Simulation summary

LaVO4 (P21/c) by optB86b-vdW → volume per atom 13.8 Å3/atom; vs experiment: volume = 13.90 Å³/atom (293 K, diffraction)
alpha-quartz-type GaAsO4 (P3121) by B3LYP → volume per atom 14.8 Å3/atom; vs experiment: volume = 13.63 Å³/atom (293 K, diffraction)
PtZr (Cmcm, no. 63) by PET-OMat (a learned potential that was trained on PBE), at its own relaxed structure and not DFT's → volume per atom 19.3 Å3/atom; vs experiment: PtZr (Pm-3m): volume = 18.13 Å³/atom (diffraction)
TiCaSiO5 (C2/c, no. 15) by vdW-DF-cx → volume per atom 11.5 Å3/atom; vs experiment: volume = 11.43 Å³/atom (diffraction)
wurtzite CuH by revPBE+D3 → volume per atom 7.4 Å3/atom; vs experiment: volume = 8.36 Å³/atom (diffraction)
rocksalt YbS by rev-vdW-DF2 → volume per atom 21.1 Å3/atom; vs experiment: volume = 22.87 Å³/atom (diffraction)
SnBaS2 (P2_1/c, no. 14) by LDA → volume per atom 26.9 Å3/atom; vs experiment: volume = 28.57 Å³/atom (diffraction)
Heusler GaVMn2 by BEEF-vdW → volume per atom 12.4 Å3/atom; vs experiment: volume = 14.15 Å³/atom (diffraction)
Ta2Tl4S11 (P-1, no. 2) by optB88-vdW → volume per atom 26.2 Å3/atom; vs experiment: volume = 25.74 Å³/atom (diffraction)
Cr2Sr3O8 (R-3m, no. 166) by revPBE → volume per atom 14.8 Å3/atom; vs experiment: volume = 13.89 Å³/atom (diffraction)
gupeiite (Fe3Si) by PBEsol → volume per atom 10.6 Å3/atom; vs experiment: volume = 11.34 Å³/atom (diffraction)
LiOH (P4/nmm) by r2SCAN+rVV10 → volume per atom 8.5 Å3/atom; vs experiment: volume = 9.08 Å³/atom (diffraction)